DFT results

In the lab, Mn2Ga2S5 (P-3m1) shows a band gap of 1.58 eV (powder, diffuse reflectance). According to LDA, trigonal Mn2Ga2S5 (space group P-3m1) (spin polarisation off) has a computed bandgap energy of 0.00 eV.
According to r²SCAN, tetragonal In2CrO6 (space group I-42m) (in the In2MoO6 lattice) has a computed bandgap energy of 1.72 eV.
At the PBEsol level, AcAuTeO6 (space group P312) (remark: doubtful: a missing or small moment may come from starting with too little spin, or none) shows a computed bandgap energy of 0.00 eV.
At the r2SCAN+D3(BJ) level, monoclinic C8H4As2 (space group P21/c) (at a pressure of 3 GPa) (remark: doubtful: so small a gap may close between the k-points) shows a computed bandgap energy of 0.02 eV.
At the rVV10 level, trigonal W2TaSe4Te2 (space group P3m1) shows a computed bandgap energy of 0.00 eV.
At the r2SCAN50 level, orthorhombic BaNiO2 (space group Cmcm) shows a computed bandgap energy of 6.74 eV.
Experiment gives PdSn (B31, Pnma) a band gap of 0 eV (a metal, no gap). At the HSE06 level, PdSn (space group P21/m) shows a computed bandgap energy of 0.00 eV.
At the r²SCAN level, C6H7NS3 (space group P21/m) shows a computed bandgap energy of 1.66 eV.
As measured, unstrained SiC (15R, R3m) has a band gap of 2.95 eV (300 K, exciton energy gap, binding energy not added). According to r²SCAN, 15R-SiC (+1.5% shear deformation between [11-20] and [1-100]) has a computed bandgap energy of 2.20 eV.
According to HSE06, orthorhombic Ge2Te (space group Cmcm) (in the Si2Te lattice) has a computed bandgap energy of 0.00 eV.
At the DD-RSH-CAM level, alpha-Bi2SeO5 shows a computed bandgap energy of 4.87 eV.
At the r²SCAN level, WSTe (space group F-43m) shows a computed bandgap energy of 0.00 eV.
At the PBEsol level, tetragonal ordered LaPd2Ga0.5Al1.5 (space group P-4m2) shows a computed bandgap energy of 0.00 eV.
According to HISS, triclinic C6H4ClAs3 (space group P-1) has a computed bandgap energy of 1.46 eV.
At the LDA level, monoclinic C10H9BrClNO2 (space group P21) (at a pressure of 8 GPa) shows a computed bandgap energy of 3.41 eV.
When unstrained FeB4 (Pnnm) is measured, the band gap is 0 eV (a metal, no gap). At the PBEsol+DMFT level, orthorhombic FeB4 ((001) plane strained biaxially by -3%) shows a computed bandgap energy of 0.00 eV.
According to RS-DDH, monoclinic ZrMo2O8 (space group C2/m) (ε_[001] = -1.6%, uniaxial) has a computed bandgap energy of 4.83 eV.
At the LDA+U level, ZnFeO2 (space group Pmmm) shows a computed bandgap energy of 0.51 eV.
At the rVV10 level, C7H4F2Se (space group P21/m) (at 1 GPa) (remark: doubtful: the cell isn't fully relaxed) shows a computed bandgap energy of 1.08 eV.
According to HSE06, monoclinic Sn4N5 (space group C2/m) has a computed bandgap energy of 0.00 eV.
According to PBEsol, Ba2PbTiO6 (space group Fm-3m) (+3% biaxial strain in the (001) plane) has a computed bandgap energy of 1.20 eV.
According to HSE06, Pd2CoSn (space group F-43m) has a computed bandgap energy of 0.00 eV.
At the AM05 level, rhombohedral Ag6AsPO8 (space group R3) ((10-10) plane strained biaxially by -1.5%) shows a computed bandgap energy of 0.29 eV.
When TaSeS (phase not stated) is measured, the band gap is 0 eV (a metal, no gap). According to HSE06+D3(BJ), monoclinic TaSeS (space group Pm) has a computed bandgap energy of 0.00 eV.
According to HSE06, LaLuH2O2S2 (space group Pm) has a computed bandgap energy of 3.78 eV.
At the HSE06 level, ZrRh2Ga (space group Fm-3m) shows a computed bandgap energy of 0.00 eV.
At the r²SCAN level, Fe2Pt2PdNi2 (space group C2/m) shows a computed bandgap energy of 0.00 eV.
According to HISS, orthorhombic BaSr2Hg4 (space group Immm) has a computed bandgap energy of 0.00 eV.
Experiment gives unstrained AgGaS2 (phase not stated) a band gap of 2.7 eV (direct). According to HISS, rhombohedral AgGaS2 (space group R-3m) (+1.5% shear deformation between [11-20] and [1-100]) has a computed bandgap energy of 2.06 eV.
At the MS0 level, monoclinic Nb4Pt2In5 (space group P2/m) shows a computed bandgap energy of 0.00 eV.
At the HSE06+D3 level, CIN (space group Pmmn) shows a computed bandgap energy of 5.45 eV.
According to HSE06, Zn4S3Te (space group R3m) (at 6 GPa) has a computed bandgap energy of 1.32 eV.